DFT results

Formula, Space group, Theory, Volume [Å³ per atom], measured
Cs2W3O9(TeO3), #173, r2SCAN+rVV10, 16, "volume = 16.03 Å³/atom (296 K, diffraction)"
D024 ZrPd3, #194, DFT (r2SCAN), 16, volume = 15.74 Å³/atom (diffraction)
B2 ErAu, -, DFT-LDA, 21, volume = 22.08 Å³/atom (diffraction)
Cs2AgBiCl6 double perovskite, Fm-3m, r2SCAN+D3, 31, "volume = 31.43 Å³/atom (293 K, diffraction)"